DFT results

At the r²SCAN level, Sc5PSe4 (I4/m, no. 87) shows a V/N of 20 Å³ per atom.

As measured, unstrained ZrO (Fm-3m) has a volume of 12.33 Å³/atom (diffraction). According to PET-MAD-S 1.6 (machine-learned potential), hexagonal ZrO (P-62m) (+1% biaxial strain in the (0001) plane) has a V/N of 13 Å³ per atom.

At the GGA-PBEsol level, NbMn8Ru3 (P3m1, no. 156) shows a V/N of 12 Å³ per atom.

At the HSE06+D3 level, C30H20 (P-1, no. 2) (at 1 GPa) shows a V/N of 9 Å³ per atom.

Experiment gives Bi2Te3 (R-3m) a volume of 33.87 Å³/atom (diffraction). At the PET-OMAD-S (machine-learned potential) level, Bi2Te3 (dibismuth tritelluride) (R-3m, no. 166) shows a V/N of 32 Å³ per atom.

At the MACE-MPA-0 (machine-learned potential) level, hafnium indium carbide MAX phase shows a V/N of 18 Å³ per atom.

In the lab, C8H10N2O6 (P1) at ambient pressure shows a volume of 9.63 Å³/atom (293 K, diffraction). According to HSE06+D3, C8H10N2O6 (P1, no. 1) (at 4.5 GPa) has a V/N of 8 Å³ per atom.

At the MACE-MPA-0 (machine-learned potential) level, CaSc2Pt3 (P4/mmm, no. 123) (+1.5% uniaxial strain along [001]) shows a V/N of 19 Å³ per atom.

According to SevenNet-0+D3(BJ) (machine-learned potential), ScY6GaN8 (P3m1) has a V/N of 16 Å³ per atom.

At the GGA-PBEsol level, Ta2Au (I4/mmm, no. 139) shows a V/N of 17 Å³ per atom.

According to PET-MAD-S 1.6 (machine-learned potential), CsBiS2 (R3m, no. 160) has a V/N of 31 Å³ per atom.

According to MS0, CrNi6Pb (P4/mmm) (remark: doubtful) has a V/N of 12 Å³ per atom.

At the r²SCAN level, LiFeS2 (I-42d) shows a V/N of 20 Å³ per atom.

According to GGA-PBEsol, Sc2VAlO6 (R3) has a V/N of 10 Å³ per atom.

Experiment gives NiAl (Pm-3m) a volume of 11.96 Å³/atom (diffraction). At the HSE level, B2 nickel monoaluminide (Pm-3m, no. 221) shows a V/N of 12 Å³ per atom.

At the EAM (force field) level, TaWCo3Al3 (Pmm2, no. 25) shows a V/N of 15 Å³ per atom.

At the GGA-PBEsol level, Ni2Ge (dinickel germanide) (P-62m, no. 189) shows a V/N of 12 Å³ per atom.

According to GFN1-xTB (tight binding), Pb7Se3Te4 (R-3m, no. 166) has a V/N of 28 Å³ per atom.

At the GGA-PBEsol level, NaLi2CrO4 (I-42m, no. 121) shows a V/N of 11 Å³ per atom.

According to HSE, CrMnPt4Al2 (P4/mmm, no. 123) (remark: not the ground state) has a V/N of 15 Å³ per atom.

According to r²SCAN, Zr6TiV3Ag2 (I4mm) (remark: doubtful) has a V/N of 20 Å³ per atom.

At the r²SCAN+D3(BJ) level, SnTeS4 (P2/m, no. 10) shows a V/N of 24 Å³ per atom.

At the MACE-MPA-0 (machine-learned potential) level, CoPd2PtTe6 (R-3, no. 148) shows a V/N of 24 Å³ per atom.

In the lab, unstrained Sr2In2O5 (Ima2) shows a volume of 15.46 Å³/atom (diffraction). At the SevenNet-l3i5 (machine-learned potential) level, brownmillerite Sr2In2O5 (+1.6% biaxial strain in the (100) plane) shows a V/N of 16 Å³ per atom.

According to r²SCAN, SbTe2 (C2/m, no. 12) has a V/N of 33 Å³ per atom.

At the r²SCAN level, Ti7C2N5 (C2/m) (at 4 GPa) shows a V/N of 10 Å³ per atom.

At the MACE-MPA-0 (machine-learned potential) level, ScAl2Ga6 (P6/mmm, no. 191) (remark: doubtful: it relaxed to a cell whose proportions differ from the given one's by over 8%) shows a V/N of 18 Å³ per atom.

According to r²SCAN, In2Ga2P3As (Pm) (-0.75% biaxial strain in the (001) plane) has a V/N of 23 Å³ per atom.

According to PET-MAD-S 1.6 (machine-learned potential), HfTiPd2Ni2Al2 (Pmn2_1, no. 31) (-1% biaxial strain in the (001) plane) has a V/N of 15 Å³ per atom.

At the GGA-PBEsol level, As3N5 (C2/c, no. 15) (at 15 GPa) shows a V/N of 12 Å³ per atom.

At the PET-OMAD-S (machine-learned potential) level, BaZnIn (P-6m2, no. 187) shows a V/N of 30 Å³ per atom.

According to r²SCAN, SrLa4Mg (P4/mmm) has a V/N of 38 Å³ per atom.